At the r2SCAN meta-GGA level, the (011) surface of MnMoN2 in Pbcm (remark: perhaps lowered by a distortion) shows a surface energy per unit area of 2.35 J m⁻².
At the r2SCAN meta-GGA level, B2O3 in Pbcn shows a bulk modulus B of 164 GPa. In the lab, B2O3 (Cmc21) shows a bulk modulus of 169 GPa (powder, synchrotron X-ray diffraction in a diamond anvil cell).